Computed values

Calculations on BrFeSe [Pca2₁] with r2SCAN+rVV10 yield a V/N of 27 Å³ per atom.
Calculations on Li₃BN₂ (lithium boronitride) [P-3m1] with r2SCAN meta-GGA yield a V/N of 12 Å³ per atom. Experimentally, Li3BN2 (P42/mnm) has a volume of 9.45 Å³/atom (diffraction).
Calculations on KSe₂Ta [P6₃/mmc] with r2SCAN meta-GGA yield a V/N of 23 Å³ per atom.
With DFT (PBE), we obtain for AuO₃Rb₃ [C2/m] a V/N of 22 Å³ per atom.
Calculations on MnO₂ (manganese(IV) oxide) [C2/m] with r2SCAN meta-GGA yield a V/N of 15 Å³ per atom. Experimentally, MnO2 (P42/mnm) has a volume of 9.25 Å³/atom (diffraction).
Calculations on Cl₈SiTa [Pm] with r2SCAN+rVV10 yield a V/N of 26 Å³ per atom.
With DFT (PBE), we obtain for CaBeF₄ (calcium tetrafluoroberyllate) [P6₄22] a V/N of 15 Å³ per atom.
Calculations on Al(OH)₃ (ATH) [R3c] (ISPIN = 1) with r2SCAN+rVV10 yield a V/N of 7 Å³ per atom. As measured, Al(OH)3 (P21/c) has a volume of 7.39 Å³/atom (diffraction).
Calculations on NbOF3 [P-421m] with r2SCAN+rVV10 yield a V/N of 13 Å³ per atom.
Calculations on Ta4VB4 [Immm] with DFT (PBE) yield a V/N of 12 Å³ per atom.
With PBE0, we obtain for F₁₀Pb₃Zr [Cmcm] a V/N of 15 Å³ per atom. Experiment gives it a volume of 14.49 Å³/atom (diffraction).
With DFT (PBE), we obtain for Ba₄Hf₃O₁₀ [I4/mmm] a V/N of 16 Å³ per atom.
Calculations on Na₂NiO₆Rh [C2/c] with r2SCAN+U yield a V/N of 12 Å³ per atom.
Calculations on MnMo₂O₆ [P4₂/mnm] with r2SCAN+U yield a V/N of 11 Å³ per atom.
Calculations on CrF₃ (chromic fluoride) [R-3c] with DFT (PBE) yield a V/N of 13 Å³ per atom.
Calculations on Cl₇TlY₂ [R-3] with HSE06 hybrid DFT yield a V/N of 32 Å³ per atom.